Computed values

According to mBEEF, P on the Bi site (PBi) in tetragonal Ga2SbBi in P-4m2, tetragonal (1 out of 8) (remark: doubtful: it includes the strain energy of another functional's geometry) has a substitution energy of -0.5 eV.

At the HSE06 level, orthorhombic intermetallic MgLa3Al (001) in Cmcm, orthorhombic (t_film = 8.2 Å) shows a computed band gap of 0.0 eV.

At the PBEsol level, monoclinic intermetallic La4Ni3PtSn2 in Cm, monoclinic shows a formation energy of -0.7 eV/atom.

According to PBEsol, the (11-20) surface of Au3In3Sn in R-3 (8.2 Å film) has a work function of 4.3 eV.

According to TASK, rhombohedral calcium zirconium oxide (CaZrO3) in R-3, rhombohedral (remark: doubtful) has a hole mass (harmonic mean over directions) of 2.514 m_e.

According to LDA, monoclinic MgCd3Zn2Te5S in Cm, monoclinic (remark: doubtful: it includes the strain energy of another functional's geometry) has an energy of mixing from MgCd3Zn2S6 and MgCd3Zn2Te6 in the Cm structure of 38.33 meV/atom.

According to rVV10, trigonal magnesium manganese iodide (Mg2MnI6) in P-31m, trigonal has a volume of 34 Å³/atom.

At the r²SCAN level, the (010) surface of InAlPAs in Cm (8.2 Å film) shows an electron affinity of 4.0 eV.

According to BEEF-vdW, the (110) surface of ErAu4 in I4/m (4.7 Å film) has a magnetic moment of 0.5 μB/atom.

According to HSE06, a (100) film of intermetallic ZrTiAg (around 9 angstroms thick, outermost silver swapped out for copper) has a magnetic moment of 0.3 μB/atom.

At the HSE06 level, the (0001) surface of Ba3RuN3 in P63/m (10.9 Å film) shows an ionization potential of 2.3 eV.

At the PBEsol level, orthorhombic intermetallic ScHfTi6 in Amm2, orthorhombic shows a volume of 18 Å³/atom.

According to r2SCAN+rVV10, hexagonal intermetallic CaZnIn (10-10) in P-62m, hexagonal (t_film = 6.3 Å) has a surface energy of 1.0 J/m2.

According to LDA, neutral antisite As on the Al sublattice (AsAl) in orthorhombic ordered In0.75Al0.25As0.5Sb0.5 in Fmm2, orthorhombic (cell size N_atoms = 32) has a computed gap between filled and empty levels of 0.000 eV.

According to r2SCAN+rVV10, Zn substituting for Cu in LaCu3O4 in Pm-3n (1 in 12) has a density of states within about 0.4 eV of the Fermi level of 0.375 states/eV per atom.

At the r²SCAN level, tetragonal intermetallic Ti6Rh8NiPd in I4/mmm, tetragonal shows an energy of mixing from Ti3Rh4Pd and Ti3Rh4Ni in the P4/mmm structure of -2.899 meV/atom.

At the OFR2 level, neutral antisite Al on the Si sublattice (AlSi) in trigonal ruthenium aluminum silicide (RuAl6Si2) in P31m, trigonal (cell size N_atoms = 27) shows a density of states within about 0.4 eV of the Fermi level of 0.319 states/eV per atom.

At the LDA level, orthorhombic scandium titanium manganese phosphide (Sc2Ti3Mn3P4) in Pmm2, orthorhombic shows a magnetic moment of 0.4 μB/atom.

According to r²SCAN, Ga on the Sn site (GaSn) in tetragonal ordered Sn0.25Ge0.75 in I-42d, tetragonal (1 out of 8) has a lattice constant a of 5.880 Å, a lattice constant c of 11.71 Å, a mean distance from the doped site to its 4 nearest neighbours of 2.481 Å and a change in volume per atom of -1.462 %.

At the PET-OMAD-S (machine-learned potential) level, neutral antisite Mg on the Zn sublattice (MgZn) (8-fold site) in hexagonal intermetallic BaMg6Zn4 in P-6m2, hexagonal (33-atom cell, chemical potentials of the pure elements) shows a formation energy of 0.5 eV.

At the r2SCAN+rVV10 level, trigonal Hf2PtS4Se2 in P3m1, trigonal shows a formation energy of -1.4 eV/atom.

At the r2SCAN+D3(BJ) level, a sheet of Bi2OS2 in C2/m (1 layer) shows an electron effective mass of 0.64 m_e.

Measurements on Fe3GeTe2 (P63/mmc) find a saturation moment per atom of 0.7391 μB (2 K, vibrating-sample magnetometry). At the r2SCAN+rVV10 level, hexagonal Fe3GeTe2 in P63/mmc, hexagonal shows a magnetic moment of 1.2 μB/atom.

According to PBEsol, monoclinic CuFeBr2I2 in C2, monoclinic (remark: not the ground state) has a lattice constant a of 8.356 Å, a lattice constant b of 10.87 Å and a lattice constant c of 5.824 Å.

According to MACE-MPA-0 (machine-learned potential), monoclinic cobalt germanide (Co7Ge3) in C2/m, monoclinic has a bulk modulus of 199 GPa.

At the r²SCAN level, a neutral Ge vacancy (VGe) in monoclinic calcium gold germanide (Ca3Au4Ge2) in C2/m, monoclinic (cell size N_atoms = 36) shows a mean outward shift of the defect site's first shell of neighbours of 0.096 Å and a largest shift of a host atom of 0.246 Å.

At the HSE06 level, hexagonal intermetallic Ir3Ni (11-20) in P-6m2, hexagonal (t_film = 8.1 Å) (remark: doubtful: it includes the strain energy of another functional's geometry) shows a surface energy of 2.8 J/m2.

According to mTASK, C substituting for Se in chalcopyrite CuAlSe2 in I-42d (12.5% C) has a net spin moment of the cell of 0.039 μB and a largest spin moment on one atom of 0.051 μB.

According to rVV10, a sheet of trigonal Mn2GeI6 in P-31m, trigonal (2-layer slab) (remark: not the ground state) has an electron affinity of 4.2 eV.

At the HSE12 level, orthorhombic Ag2HgGeS2Te2 (110) in Fmm2, orthorhombic (t_film = 12.0 Å) shows a computed band gap of 2.1 eV.

At the LDA level, Ta on the Zr site (TaZr) in tetragonal intermetallic Zr2TiIn in P4/mmm, tetragonal (1 out of 16) shows a density of states within about 0.4 eV of the Fermi level of 1.168 states/eV per atom.

At the PBEsol level, a neutral Au-on-Al antisite in MgScAu4Al2 in R-3m (32-atom cell) shows a density of states within about 0.4 eV of the Fermi level of 0.386 states/eV per atom.